We ran HSE12s on InNb3Ru4 in #166 (remark: without LO-TO splitting) and found that its top zone-centre optical mode is 222 cm-1.
We ran PET-OMAD-S (machine-learned potential) on a sheet of Ge2SeTe and found that its lowest optical-branch frequency at the BZ center (negative for an imaginary mode) is 63.80 cm-1.
We ran r²SCAN+SOC on C4TiW2Zr in #10 and found that its average volume per atom is 10.9 Å3/atom.
When ferberite (FeWO4) in P2/c (+1.5% biaxial strain in the (001) plane) is calculated with optB88-vdW, the average volume per atom is 11.3 Å3/atom. Measurements on unstrained FeWO4 (P2/c) find a volume of 11.66 Å³/atom (diffraction).
We ran DFT-PBEsol on Au2BiSn in #164 and found that its D(E) averaged from about 0.4 eV below to about 0.4 eV above E_F is 0.402 states/eV per atom and its energy difference ΔE with respect to the P3m1 ordered configuration is -0.058 meV atom⁻¹.
When F2FeS6 in #2 (spins alternating (010) planes) is calculated with DFT (LDA), the maximum local spin moment is 3.557 Bohr magnetons.
When Co2AgCu in I-4m2 is calculated with SevenNet-l3i5 (machine-learned potential), the shear modulus (VRH average) is 48.75 GPa, the Young's modulus E in the Hill approximation is 132.1 GPa, the maximum zone-centre vibrational frequency of the computational cell is 298.1 cm-1, the energy difference ΔE with respect to the P4mm ordered configuration is -5.906 meV atom⁻¹, the Poisson's ratio from the Hill-averaged bulk and shear moduli is 0.355 and the longitudinal wave velocity of the polycrystalline aggregate is 4.858 km/s.
When ScBiO4 in Cmmm is calculated with MACE-MPA-0 (machine-learned potential), the formation enthalpy is -2.11 eV atom⁻¹.
When AlBiGa2N4 in #82 is calculated with SevenNet-l3i5 (machine-learned potential) (remark: doubtful: the cell is unstable against strain in DFT), the bulk modulus K is 150 GPa.
When AgBr12Sb2 in #2 (-1.2% biaxial strain in the (001) plane) is calculated with r²SCAN+D3(BJ), the longest Br–X distance (X = first-shell neighbor) is 2.718 Å and the lattice strain perpendicular to the (001) planes is 1.231 %.
When ZrPdSi in Pnma (at 4 GPa) is calculated with DFT-r2SCAN, the lattice parameter along the a axis is 6.582 Å, the lattice parameter b is 3.871 Å, the unit-cell parameter c is 7.561 Å, the density is 7.784 g/cc, the ⟨d_NN⟩ is 2.559 Å and the shortest Si nearest-neighbour distance is 2.468 Å. Measurements on ZrPdSi (Pnma) find a = 6.59, b = 3.89, c = 7.57 Å (quoted from experiment, on the paper's own axes).
When AuCo2CuPt4 in #99 (+1.5% biaxial strain in the (110) plane) is calculated with PET-OMat-S (machine-learned potential), the energy relative to the unstrained structure is 3.727 meV atom⁻¹ and the ⟨σ_∥⟩ (tension positive) is 2.627 GPa.
When CrCu2 in I4/mmm is calculated with DFT-PBEsol, the net magnetization is 0.00 μ_B/atom.
We ran MACE-MPA-0 (machine-learned potential) on Ag2Mg4Pd in #166 and found that its average volume per atom is 19.7 Å3/atom.
We ran PET-OMat-S (machine-learned potential) on Pd8Ta in #139 and found that its formation enthalpy is -0.34 eV atom⁻¹.
We ran PET-OMAD-S (machine-learned potential) on Sc2O3 in Pbca (+1.2% biaxial strain in the (100) plane) and found that its energy relative to the unstrained structure is 2.997 meV atom⁻¹ and its ⟨σ_∥⟩ (tension positive) is 3.502 GPa.